## Sr2CrOsO6 in R-3
r²SCAN results
maximum atomic magnetic moment μ_max: 2.21 μB
net magnetization: 0.00 T
lowest energy among non-FM spin configurations, referenced to FM: -270 meV per magnetic atom
observed: ordered moment = 2.03 μB (for Cr, give or take 0.3, at 2 K, by neutron diffraction, on a powder), saturation moment per atom = 0.022 μB (polycrystal, 4.5 K, vibrating-sample magnetometry up to 35 T)